crystal & symmetry & case & lab value & theory & lattice constant a [Å] & lattice constant b [Å] & lattice constant c [Å] & density [g/cm³] & mean distance to the nearest neighbour [Å] & shortest distance from Si to its first shell of neighbours [Å] \\
\hline
orthorhombic SiS2 & Ibam & +1.6% biaxial strain in the (001) plane & SiS2 (Ibam): a = 5.564 Å (structure determination, on the paper's own axes); unstrained SiS2 (orthorhombic, Ibam): density = 2.02 g/cm³ & PBE+D3(BJ) & 5.493 & 9.717 & 5.526 & 2.076 & 2.143 & 2.143 \\